Simulation summary

With optB88-vdW, we obtain for InAlPAs in Pmm2 a cell volume per atom of 24.7 Å^3/atom.

Calculations on SbAs in R3m with PW91 yield a cell volume per atom of 26.6 Å^3/atom. As measured, SbAs (R-3m) has a volume of 25.35 Å³/atom (diffraction).

With rVV10, we obtain for Ge₄SSeTe₂ in Pm a lattice parameter a of 4.591 Å, a b lattice parameter of 4.064 Å and a unit-cell parameter c of 11.61 Å.

Calculations on SrSnS₂(010) in P2₁/c (17.5 Å thick film) with HSE06@PBE yield an ionisation energy of 4.21 eV.

Calculations on CaCdF₄(101) in P4/mmm (12.7 Å thick film) with PBE0@PBE yield an ionisation energy of 10.13 eV.

With SCAN, we obtain for the (001) surface of rock-salt BaO in Fm-3m (11.0 Å film) an electron affinity (EA) of 0.72 eV. Measurements on BaO (Fm-3m) find an electron affinity of 1.3 eV.

With PW91, we obtain for Cd₂Zn₂SnGeO₈ in Pmm2 an effective mass of electrons of 0.17 m_e.

Calculations on Mn₃Ni₆InGa₂(101̄0) in P3̄m1 (7.2 Å thick film) with DFT (PBE) yield a DOS near E_F (about ±0.2 eV) of 0.662 states/eV per atom, a degree of spin polarisation around E_F of -13.26 % and a maximum spin magnetic moment on a single atom of 3.742 μ_B.